Simulation summary

Formula	Symmetry	Case	Method	Remark	Result	measured
RhV	Pmma	-	WC	-	N(E) within ~0.2 eV of EF 1.382 states/eV per atom; mean Fermi speed 2.809 10⁵ m/s	-
ordered Sn0.3Si0.7	I-4m2	at 1.5 GPa	r²SCAN	-	N(E) within ~0.2 eV of EF 0.118 states/eV per atom	-
LiRbTeCl6	P312	-	PBEsol+D3	doubtful: it relaxed to a cell whose proportions differ from the given one's by over 8%	incompressibility 16 GPa	-
Sc3BSn	Pm-3m	-	GGA-PBEsol	-	arithmetic mean of the Voigt and Reuss shear moduli 73.00 GPa; Young's modulus (Voigt–Reuss–Hill average) 171.9 GPa; C11 208.1 GPa; C12 29.06 GPa; C44 63.68 GPa; ν_VRH 0.177	-
ZrHfSeTe3	Cm	-	rVV10	-	atomic volume 30 A^3/atom	-
Ti2S2SeTe	P3m1	-	r²SCAN+rVV10	-	a-axis lattice constant 3.516 Å; unit-cell parameter c 12.22 Å; density 4.652 g/cm3; average nearest-neighbor distance ⟨dNN⟩ 2.520 Å	-
B2 InRh	-	-	LDA	-	atomic volume 16 A^3/atom	volume = 16.32 Å³/atom (diffraction)
Si5C	P3m1	-	vdW-DF2	-	N(E) within ~0.2 eV of EF 0.041 states/eV per atom	-
Ga4C3	R-3m	-	r²SCAN-L	-	theoretical electronic band gap 0.3 eV	-
GaHg2AgSe4	I-42m	-	AM05	doubtful: it includes the strain energy of another functional's geometry	ΔEf -0.3 eV/atom	-
Li2H4O2BrI	Pmm2	-	DD-PBE0	-	theoretical electronic band gap 6.3 eV	-
CN	Pnnm	+1% biaxial strain in the (010) plane	TASK	-	theoretical electronic band gap 4.1 eV	-
In2PAs	P21/m	-	r²SCAN	doubtful	CBM effective mass 0.06 m0	-
SnPbMgSe3	P3m1	-	WC	doubtful: the gap is so narrow that the bands may be crossed or inverted	theoretical electronic band gap 0.1 eV	-
Cs2SiCl4Br2	I4/mmm	-	LDA	-	theoretical electronic band gap 2.3 eV	-
K2Sb2STe2Se	P1	-	PET-OMAD-S (machine-learned potential)	-	arithmetic mean of the Voigt and Reuss shear moduli 5.91 GPa; Young's modulus (Voigt–Reuss–Hill average) 15.38 GPa; ν_VRH 0.301; polycrystalline longitudinal sound velocity 2.233 km s⁻¹; isotropic aggregate VS 1.192 km s⁻¹; elastic Debye temperature θD 122.0 K	-
BaSiF6	Fm-3m	-	r²SCAN	-	frequency of the lowest Γ-point optical mode (negative values denote imaginary frequencies) -31.64 cm^-1; average high-frequency dielectric constant 1.747; static refractive index n(0) averaged over directions 1.322; ne − no 0.000	-
Hg3MgS2Te2	R3m	-	PET-OMAD-S (machine-learned potential)	-	C44 13.39 GPa; ν_VRH 0.363; polycrystalline longitudinal sound velocity 3.102 km s⁻¹; isotropic aggregate VS 1.440 km s⁻¹; elastic Debye temperature θD 157.2 K	-
ordered Cs2S0.5Se0.5	P4/mmm	-	HSE	-	theoretical electronic band gap 2.7 eV	-
V2BC	Amm2	on the lattice of Ti2BC	r²SCAN+SOC	-	N(E) within ~0.2 eV of EF 0.597 states/eV per atom; mean Fermi speed 3.503 10⁵ m/s	-
W2Au3Zn	P4/mmm	-	MS2	-	atomic volume 16 A^3/atom	-
CaCu2SiSe4	I-42m	-	HSE	-	atomic volume 24 A^3/atom	-
Mo2N	P-31m	on the lattice of Nb2N	r²SCAN	-	N(E) within ~0.2 eV of EF 0.681 states/eV per atom	-
Sc4PAsBi2	P2/m	-	GGA-PBEsol	-	frequency of the lowest Γ-point optical mode (negative values denote imaginary frequencies) 64.75 cm^-1	-